Simulation summary

Formula; Space group; System; Functional; Remark; Result; measured
Ti₃CrTe₆; R3̄, no. 148; -; DFT-r2SCAN; -; calculated electronic band gap 0.00 eV; -
sodium tantalate; Cmcm, no. 63; -; DFT-r2SCAN; -; calculated electronic band gap 2.91 eV; NaTaO3 (orthorhombic, Pnma): band gap 4.1 eV (direct)
high-pressure uranium trioxide; -; +5.4% shear strain between [100] and [010]; LDA+U; -; calculated minimum direct band gap 2.923 eV; unstrained UO3 (P21): band gap 2.17 eV (experimental value quoted from Idriss)
FeNi5; Cmmm; -; DFT-PBEsol; -; distance from iron to the furthest atom in its first coordination sphere 2.463 angstrom; -
barium cuprate; Cmmm, no. 65; +1.6% uniaxial strain along [010], other dimensions held; PET-MAD-S 1.6 (machine-learned potential); -; "elastic strain energy 2.892 meV atom⁻¹; stress along the uniaxial loading direction (positive for tension) 3.725 GPa"; -
Sc₂Cu₆Ge; C2/m, no. 12; -1.5% uniaxial strain along [100]; DFT-r2SCAN; -; volume per atom 14.3 Å3/atom; -
Os₂Co₃Ge; P3̄m1, no. 164; -; MACE-MPA-0 (machine-learned potential); -; formation energy from the elements 0.20 eV atom⁻¹; -
CaBi₂TiO₆; R3, no. 146; -; SevenNet-0 (machine-learned potential); -; bulk modulus B_0 73 GPa; -
MoRh₆Sn; P4/mmm, no. 123; -; SevenNet-0 (machine-learned potential); -; min. optical phonon freq. at Γ (imag. as negative) 71.17 cm⁻¹; -
IrCoAl2; P4/mmm; +1% biaxial strain in the (001) plane; PET-OMat-S (machine-learned potential); -; "elastic strain energy 2.805 meV atom⁻¹; mean biaxial stress (tension positive) 3.516 GPa"; -
C₂F₆Se; P2₁/m, no. 11; -; HSE06+D3; -; calculated electronic band gap 4.37 eV; -
V2Ru3Ir3; R-3m; -; HSE12s; doubtful: the k-mesh, or the interpolation on it, may be too coarse; density of states within about 0.2 eV of the Fermi energy 0.675 states/eV per atom; -
Sn₂C₃; R3m, no. 160; at 2 GPa; DFT-PBEsol; -; calculated electronic band gap 0.00 eV; -
LaSH; P6̄m2, no. 187; at 9 GPa; DFT-HSE06; -; "a-axis lattice constant 3.884 angstrom; c-axis lattice parameter 3.806 angstrom; ρ 5.743 g/cm3; average nearest-neighbor distance 2.475 angstrom; minimum first-shell coordination distance d_min of H 2.242 angstrom; distance from hydrogen to the furthest atom in its first coordination sphere 2.242 angstrom"; -
C6H6BIO2; P-1; -; r2SCAN+D3(BJ); -; CBM effective mass 1.76 mₑ; -
TaV₂; Cmmm, no. 65; +1.6% uniaxial strain along [100], other dimensions held; DFT-r2SCAN; -; "average nearest-neighbor distance 2.620 angstrom; minimum first-shell coordination distance d_min of Ta 2.676 angstrom; distance from tantalum to the furthest atom in its first coordination sphere 3.142 angstrom"; -